CaB$_2$HfO$_6$ [R-3c, rhombohedral] | PBEsol | mean atomic volume 11.3 Å³ per atom
CsAuCdTe$_2$ [Cmme, orthorhombic] | LMBJ | theoretical min. direct gap 2.669 eV
WNi$_3$ [P6$_3$/mmc, hexagonal] | PBEsol | electrical resistivity at 300 K 35.4 uOhm cm
HfWSn [I4/mmm, tetragonal] | HSE06 | DOS near E$_F$ (about ±0.2 eV) 0.285 states/eV per atom | C11 144.1 GPa | C12 146.8 GPa | C13 105.0 GPa | C33 309.5 GPa | C44 31.99 GPa
Ge$_3$Si$_3$C$_2$ [Pmm2, orthorhombic] | HISS | theoretical VBM–CBM gap 0.63 eV
TiRuPdPt [Pmmm, orthorhombic] | HSE06 | theoretical VBM–CBM gap 0.00 eV
MoB$_3$ [R-3m, rhombohedral] | TM | DOS near E$_F$ (about ±0.2 eV) 0.118 states/eV per atom
AgAlS$_2$ [P3m1, trigonal], -0.5% (10-10) biaxial strain | HSE06 | unit-cell edge length c 6.824 Å | density 4.520 g/cm^3 | mean nearest-neighbour distance 2.405 Å | shortest S–neighbor distance in the first coordination shell 2.372 Å | distance from sulfur to the furthest atom in its first coordination sphere 2.713 Å | ε$_{zz}$ (z normal to the (10-10) plane) 0.390 % [observed: unstrained AgAlS2 (chalcopyrite, I-42d): density = 3.94 g/cm³; unstrained AgAlS2 (P3m1): a = 3.5, c = 6.84 Å (diffraction)]